First-principles data

## LiSn4Tc (I4/mcm)
r²SCAN+rVV10 results
bulk modulus: 73 GPa

## C4ScTa4 (P-3m1)
r2SCAN results
bulk modulus: 273 GPa

## Li3Nb8O22Tl (P1), (011) surface plane
r2SCAN results
remark: perhaps lowered by a distortion
surface energy: 0.81 J/m2

## Cd2In2O5 (Ima2)
r2SCAN results
formation energy: -1.48 eV/atom

## GaNi6Pr12 (Im-3)
r2SCAN results
density: 6.88 g/cm³
energy above competing phases: 1 meV/atom
states at Fermi level: 0.84 per eV per atom

## Ag2BInS4 (I-4), (101) surface plane
r²SCAN+rVV10 results
remark: from the mean of two faces 0.3 eV apart
semilocal electron affinity: 4.34 eV
semilocal ionisation energy: 5.81 eV

## Zn4Te3Se (P-43m), interstitial H
the study of a defect (r²SCAN+rVV10, against HSE06's band edges) results
defect's formation energy in mid-gap, under the growth that favours it: 2.13 eV

## O8Ru3Zr (Immm)
r2SCAN results
volume: 11.2 Å³/atom

## Be4CdTe5 (I-4), (210) surface plane
r2SCAN results
ionization energy: 5.56 eV

## Pd3Pt4 (Immm)
r2SCAN results
density: 17.23 g/cm³
energy above competing phases: 14 meV/atom
cohesive energy: 5.03 eV/atom
states at Fermi level: 1.52 per eV per atom

## AgZn2Al (R-3m)
r²SCAN+rVV10 results
net magnetic moment: 0.00 μB/atom

## CdO3Zn2 (Cc)
r2SCAN results
share of the equilibrium shape on its main form of face: 34 %
sphericity of the equilibrium shape: 0.90

## AgHg2GaSe4 (I-42m), (102) surface
r2SCAN results
adsorption energy of whole CH4 in r2SCAN: -0.09 eV

## GdFeO3-type O3VY, (201) surface plane
r²SCAN+rVV10 results
remark: may be polar
surface energy: 1.83 J/m2

## InNi2O6Sb (R3)
r²SCAN+rVV10 results
formation energy: -1.55 eV/atom

## CaCd4Te5 (P3m1)
G0W0 with spin-orbit coupling results
theoretical band gap: 1.69 eV

## γ-Ca2O4Si
r²SCAN+U ΔSCF, scaled to measurement results
energy of Eu²⁺'s lowest 4f-5d absorption: 1.87 eV
energy of Eu²⁺'s 5d-4f emission: 1.31 eV

## Ca4Bi2O (I4/mmm)
G₀W₀@r²SCAN (with r²SCAN's spin-orbit coupling added) results
theoretical least direct gap by G0W0 with spin-orbit coupling: 1.72 eV
theoretical excess of the least direct gap over the band gap by G0W0 with spin-orbit coupling: 0.27 eV

## NaSbTe2 (R-3m)
r²SCAN+rVV10 results
density: 5.36 g/cm³
energy above competing phases: -30 meV/atom
cohesive energy: 2.77 eV/atom
measured: NaSbTe2 (cubic, Fm-3m): density 5.24 g/cm³ (X-ray density, metastable, quenched)

## As4HgIn4Se (R3m), (11-20) surface plane
r²SCAN+rVV10 results
ionization energy: 5.24 eV

## FeGa2Mn (Fm-3m), no spin
r2SCAN results
density: 8.75 g/cm³
cohesive energy: 3.06 eV/atom
states at Fermi level: 1.981 per eV per atom

## CuGa(SO4)2 (C2/m)
HSE06 results
net magnetic moment: 0.00 μB/atom

## Ni7O48PbTa16 (P-1), (101) surface plane
r²SCAN+U results
surface energy: 1.24 J/m2

## Mg3O6Te (R-3), (01-12) surface plane
r2SCAN results
adsorption energy of whole H2 in r2SCAN: -0.24 eV

## LaO6ScTe (P-31c)
HSE06 with spin-orbit coupling where it matters, over all directions results
mean electron effective mass: 0.86 m_e

## columbite-type O6V2Zn
r²SCAN+rVV10 results
volume: 9.9 Å³/atom
measured: O6V2Zn (C2): volume 11.07 Å³/atom (diffraction)

## Ti16Sn3VO40 (P1)
r2SCAN results
largest atomic moment: 0.71 μB
magnetisation: 0.00 T
lead of parallel spins over the best other order: -2 meV per magnetic atom

## GeS6Si2 (C2/c)
DD-r²SCANH with spin-orbit coupling results
theoretical band gap: 3.33 eV

## Ba4O16Sn11Sr (Pm), (100) surface plane
r2SCAN results
surface energy: 0.42 J/m2

## chalcopyrite As2SnZn, no spin
r2SCAN results
volume: 25.3 Å³/atom
measured: As2SnZn (I-42d): volume 25.04 Å³/atom (diffraction)

## Zr2Ni3Si4 (Cmce)
r2SCAN results
net magnetic moment: 0.00 μB/atom

## Ca2RuO4 (P21/c), neutral O vacancy, O-rich
r2SCAN results
formation energy: 3.83 eV